Computed values

| compound | space group | system | method | result | measured |
|---|---|---|---|---|---|
| MgO (magnesia) | Fm-3m, No. 225 | (001) facet, 16.8 Å film | HSE06 | computed smallest direct gap 5.028 eV | bulk MgO (rock salt, Fm-3m): band gap 7.83 eV |
| InAs | - | (10-10) film, about 8 Å thick, with Sb for the outermost As | PBE | electron affinity 3.98 eV | - |
| AuHf$_{2}$ | - | (110)-oriented film, about 9 Å thick, with Cu for the outermost Au | optB88-vdW | density of states within about 0.2 eV of the Fermi level 1.249 states/eV per atom | - |
| SnGeS4 | - | neutral Sn vacancy in a sheet, 24-atom cell | HSE06@PBE | electron affinity 4.27 eV | - |